First-principles data

[r²SCAN+D3(BJ)-ATM] cubic inverse perovskite Ca3SiO: calculated band gap = 0.16 eV [lab value: Ca3SiO (Pnma): band gap = 0.87 eV (powder, diffuse reflectance)]